DFT results

LAK run on BaAg2GeS4 [I-42m], +2% (001) biaxial strain finished: hole conductivity effective mass (directional harmonic mean) = 0.592 m₀, E_strain = 4.802 meV/atom, direction-averaged in-plane stress σip (positive for tension) = 1.540 GPa
PET-OMat-S (machine-learned potential) run on Al3BiAsSb [P3m1] finished: average volume per atom = 28.9 Å3/atom
MEAM (force field) run on L12 TiCo3 [Pm-3m], at 16 GPa finished: average volume per atom = 10.9 Å3/atom; vs observed: TiCo3 (Pm-3m) at ambient pressure: volume = 11.80 Å³/atom (diffraction)
PET-OMat-S (machine-learned potential) run on Sc2BiFeO6 [R3] finished: bulk modulus = 143 GPa